According to r²SCAN, Ru<sub>2</sub>Re<sub>3</sub>WB<sub>9</sub> (space group P6<sub>3</sub>mc, no. 186) has a bulk modulus of 339 GPa.
At the r2SCAN+U level, MnNiMgF<sub>6</sub> (space group P4<sub>2</sub>nm, no. 102) shows a bulk modulus of 107 GPa.
At the r2SCAN+rVV10 level, Rb2Cu2SeS (space group P-6m2) shows a bulk modulus of 44 GPa.
According to r2SCAN+rVV10, WTiO<sub>4</sub> (space group C2/m, no. 12) has a bulk modulus of 243 GPa.
Experiment gives Ca3AlSb3 (Pnma) a bulk modulus of 39.1 GPa (speed of sound). According to r2SCAN+rVV10, Ca3AlSb3 (space group Pnma) has a bulk modulus of 43 GPa.
According to r²SCAN, ScRh2Ga9 (space group I4/m) has a bulk modulus of 93 GPa.
At the r²SCAN level, Si<sub>3</sub>B<sub>3</sub>O<sub>9</sub>N (space group P-6c2, no. 188) shows a bulk modulus of 119 GPa.
According to r²SCAN, WTaPS (space group Pmm2, no. 25) has a bulk modulus of 222 GPa.
According to r²SCAN, TaTiC<sub>2</sub> (space group P4/mmm, no. 123) has a bulk modulus of 305 GPa.
At the r2SCAN+U level, Ca<sub>2</sub>AgNi<sub>2</sub>V<sub>2</sub>O<sub>12</sub>As (space group Ibca, no. 73) shows a bulk modulus of 118 GPa.
According to r2SCAN+rVV10, MgIn2Te2Se2 (space group C2) has a bulk modulus of 30 GPa.
At the r2SCAN+U level, NiNa<sub>4</sub>O<sub>3</sub> (space group Cc, no. 9) shows a bulk modulus of 51 GPa.
At the r²SCAN level, Ta<sub>3</sub>C<sub>2</sub>P (space group R3m, no. 160) shows a bulk modulus of 286 GPa.
According to r²SCAN, Li2LuScCO2 (space group P21/m) has a bulk modulus of 129 GPa.
At the r2SCAN+U level, FeMoO3 (space group R-3, rhombohedral) shows a bulk modulus of 209 GPa.
At the r²SCAN level, Cs4BaSr3As4O12 (space group P3) shows a bulk modulus of 35 GPa.
According to r²SCAN, Al<sub>2</sub>TeO<sub>6</sub> (space group Pbcn, no. 60) has a bulk modulus of 229 GPa.
According to r²SCAN, Li5Cu2Si2 (space group P-3m1) has a bulk modulus of 48 GPa.
At the r²SCAN level, SnCu<sub>4</sub>As<sub>4</sub>P<sub>6</sub> (space group R3m, no. 160) shows a bulk modulus of 63 GPa.
Measurements on BiB3O6 (C2) find a bulk modulus of 38 GPa (high-pressure powder XRD). According to r²SCAN, BiB<sub>3</sub>O<sub>6</sub> (space group Pna2<sub>1</sub>, no. 33) has a bulk modulus of 149 GPa.
In the lab, YB4 (P4/mbm) shows a bulk modulus of 185 GPa (powder, high-pressure X-ray diffraction). At the r²SCAN level, YB<sub>4</sub> (space group P4/mbm, no. 127) shows a bulk modulus of 183 GPa.
According to r²SCAN, breithauptite (NiSb) (space group P63/mmc) has a bulk modulus of 125 GPa.
According to r²SCAN, Cs2SrGeO4 (space group P21/c) has a bulk modulus of 46 GPa.
At the r²SCAN level, NbTi<sub>2</sub>Hf<sub>3</sub>N<sub>6</sub> (space group Cm, no. 8) shows a bulk modulus of 271 GPa.
At the r²SCAN level, LuScPtB<sub>3</sub>C<sub>3</sub>Bi (space group R3, no. 146) shows a bulk modulus of 120 GPa.
According to r²SCAN, La<sub>6</sub>TeO<sub>12</sub> (space group R-3, no. 148) has a bulk modulus of 129 GPa.
At the r²SCAN level, Au<sub>7</sub>Cu<sub>4</sub>Ge (space group P4/mmm, no. 123) shows a bulk modulus of 149 GPa.
At the r²SCAN level, Cr2ZrVO6 (space group R3) shows a bulk modulus of 207 GPa.
At the GGA-PBEsol level, Ga<sub>3</sub>V<sub>11</sub>TiSi (space group Cm, no. 8) shows a bulk modulus of 179 GPa.
According to r²SCAN, SmNiB3C (space group I-42m) has a bulk modulus of 204 GPa.
At the r²SCAN level, Zr<sub>3</sub>MgO (space group Cmcm, no. 63) shows a bulk modulus of 109 GPa.
Experiment gives NbO2 (phase not stated) a bulk modulus of 236 GPa (298 K, adiabatic). At the r2SCAN+rVV10 level, NbO2 (space group C2/m) shows a bulk modulus of 219 GPa.